rhombohedral GaInSeTe (space group R3m) | HSE06@PBE | calculated smallest direct gap: 0.867 eV
MgZnO2 (space group P3m1) | r²SCAN | calculated smallest direct gap: 2.313 eV; vs experiment: MgZnO2 (alloy, P63mc): band gap 4.5 eV (film)
YSc4GaN6 (space group Cmmm) | r²SCAN | calculated smallest direct gap: 0.769 eV
GaTe, 2D sheet | PBE+SOC | calculated smallest direct gap: 1.668 eV
monoclinic Si$_{5}$GeN$_{8}$ (space group Pm), +1.5% biaxial strain parallel to (001) | HSE06@PBE | calculated smallest direct gap: 5.456 eV
cubic In$_{3}$SrLiP$_{4}$ (space group P$\bar{4}$3m) | PBEsol | calculated smallest direct gap: 0.413 eV
hexagonal GeSiC$_{2}$ (space group P$\bar{6}$m2), 6 GPa | optB88-vdW | calculated smallest direct gap: 1.331 eV
monoclinic AlScCu$_{2}$O$_{4}$ (space group C2/m), uniaxially strained by +0.5% along [010] | r²SCAN | calculated smallest direct gap: 2.341 eV